{"compound": "Mn2SnAl", "space_group": "P4/mmm", "method": "optB86b-vdW", "magnetic moment [μB/atom]": 1.12}
{"compound": "TiO2-II", "space_group": "Pbcn", "method": "HSE06", "formation enthalpy [eV/atom]": -3.23, "experiment": "TiO2 (rutile, P42/mnm): formation enthalpy -930 kJ/mol"}
{"compound": "Ba₃AsClBr₂", "space_group": "P4/mmm", "method": "PET-OMat-S (machine-learned potential)", "B_0 [GPa]": 25}
{"compound": "MnTe2", "space_group": "Cmce", "system": "+1.6% biaxial strain in the (001) plane", "method": "rev-vdW-DF2", "remark": "doubtful", "magnetocrystalline anisotropy energy (positive for an easy axis) [meV per atom]": 0.836, "magnetocrystalline anisotropy energy density (positive for an easy axis) [MJ/m³]": 5.163}
{"compound": "TaNb3Fe8", "space_group": "R3m", "system": "no spin", "method": "mBEEF", "remark": "doubtful: it includes the strain energy of another functional's geometry", "energy difference E − E(FM start) [meV per Fe atom]": 293.9}
{"compound": "WAu₅", "space_group": "Cmmm", "method": "PBEsol", "atomic volume [Å³/atom]": 16.8}
{"compound": "Mg₄Nb₂Se₉", "space_group": "P6₃/m", "method": "MACE-MPA-0+D3(BJ) (machine-learned potential)", "atomic volume [Å³/atom]": 23.3}
{"compound": "AcInOS₂", "space_group": "P4/nmm", "method": "HSE06", "calculated direct band gap [eV]": 2.548, "directional harmonic mean hole mass ⟨1/m_h*⟩⁻¹ [m_0]": 0.665}
{"compound": "Al₄SiO₈", "space_group": "C2/m", "system": "-3.6% biaxial strain in the (001) plane", "method": "HSE06", "remark": "doubtful: two programs disagree under PBEsol", "elastic strain energy [meV per atom]": 32.48}
{"compound": "anatase-type stannic oxide", "method": "TM", "formation enthalpy [eV/atom]": -1.76, "experiment": "SnO2 (tetragonal, P42/mnm): formation enthalpy -580.7 kJ/mol, or -2.006 eV/atom (298 K)"}
{"compound": "inverse perovskite Sc₃InN", "method": "MACE-MPA-0 (machine-learned potential)", "atomic volume [Å³/atom]": 17.9, "experiment": "volume 17.60 Å³/atom (diffraction)"}
{"compound": "P₂Se₃ (diphosphorus triselenide)", "space_group": "P3̄m1", "method": "rev-vdW-DF2", "G_H [GPa]": 21.92, "Young's modulus (Voigt–Reuss–Hill average) [GPa]": 56.00, "C11 [GPa]": 121.2, "C12 [GPa]": 32.86, "C13 [GPa]": 16.31, "C33 [GPa]": 47.71}
{"compound": "TaNbI₆Br₂", "space_group": "C2", "method": "r²SCAN+D3(BJ)", "atomic volume [Å³/atom]": 34.7}
{"compound": "Bi₂S₃ (bismuth trisulfide)", "space_group": "P2₁/c", "method": "HSE06+D3(BJ)", "calculated energy band gap [eV]": 1.17, "experiment": "Bi2S3 (Pnma): band gap 1.3 eV (direct)"}
{"compound": "CoIr₂Pd₂", "space_group": "I4/mmm", "method": "PBEsol", "remark": "doubtful: two programs disagree under PBEsol", "magnetic moment [μB/atom]": 0.18}
{"compound": "CoPt7Si2", "space_group": "I4/mmm", "method": "r2SCAN", "magnetic moment [μB/atom]": 0.28}